PBEsol predicts that Zr$_{4}$MnPd$_{3}$ in P4/mmm has a formation energy of -0.51 eV/atom.
HSE06 gives Ca6Mg2N in Fm-3m a theoretical electronic band gap of 0.00 eV.
r²SCAN gives CsNaPdSe$_{2}$ in Imm2 an effective mass of electrons of 0.66 mₑ.
HSE06+D3(BJ) predicts that RuOCl$_{2}$ in Immm has a DOS within ~0.2 eV of E$_{F}$ of 0.187 states/eV per atom and a mean Fermi velocity ⟨v$_{F}$⟩ of 9.355 10⁵ m/s.
PBEsol predicts that PbTiGeO$_{5}$ in C2/c (at 16 GPa) has an optical absorption threshold at 10 per micron of 2.565 eV, an optical reflectivity at a wavelength of 589 nm of 23.66 %, a real refractive index (589 nm) of 2.893, an optical constant k at λ = 589 nm of 0.059, a real refractive index (193 nm) of 2.070 and an optical constant k at λ = 193 nm of 1.224.
PET-OMat-S (machine-learned potential) predicts that Cu$_{2}$HfTe$_{3}$ in Imm2 (remark: without LO-TO splitting) has a highest phonon wavenumber at q = 0 (without LO–TO splitting) of 188 cm-1.
r2SCAN+D3(BJ) predicts that SnIBr$_{2}$ in C2/m has a theoretical electronic band gap of 2.22 eV.
SevenNet-0 (machine-learned potential) gives Ta2Ru4NiPt in P4/mmm a C44 of 30.70 GPa, a Hill-averaged Poisson ratio of 0.425, a longitudinal sound speed in the polycrystalline material of 4.729 km s⁻¹, a polycrystalline transverse sound velocity of 1.704 km s⁻¹ and a Debye temperature (elastic) of 235.2 K.
vdW-DF-C09 predicts that Nb7Mo in P4/mmm (+0.75% biaxial strain in the (110) plane) has a DOS within ~0.2 eV of E$_{F}$ of 1.296 states/eV per atom.
PET-OMat-S+D3(BJ) (machine-learned potential) gives C$_{6}$FI$_{2}$N$_{3}$O$_{6}$ in C2 (at 2 GPa) a volume of 13.8 Å3/atom.
r2SCAN+D3(BJ) gives C$_{8}$H$_{6}$Se$_{2}$ in P2$_{1}$/c (at 3 GPa) a theoretical direct band gap of 2.494 eV.
PBEsol+DMFT predicts that CrRhNi$_{6}$ in Fmmm has a largest long-lived d-shell local moment in the paramagnetic state of 1.351 μB, a max. instantaneous d moment of 2.502 μB and an effective mass enhancement of 1.883.
HISS gives C4H4N8O2 in P21/c (+2.4% uniaxial strain along [001]) (remark: doubtful) an effective mass of electrons of 4.75 mₑ.
HSE06 gives Zr$_{2}$PdCu in P4/mmm (+2% uniaxial strain along [110]) a theoretical electronic band gap of 0.00 eV.
r²SCAN predicts that UCoGa$_{5}$ in P4/mmm (+1% biaxial strain in the (001) plane) has a volume of 16.9 Å3/atom. Measurements on unstrained UCoGa5 (P4/mmm) find a volume of 17.24 Å³/atom (diffraction).
PBEsol gives Fe$_{5}$BGe$_{2}$ in I4/mcm (+3% biaxial strain in the (100) plane, other dimensions held) (remark: doubtful) an energy relative to the unstrained structure of 22.11 meV per atom.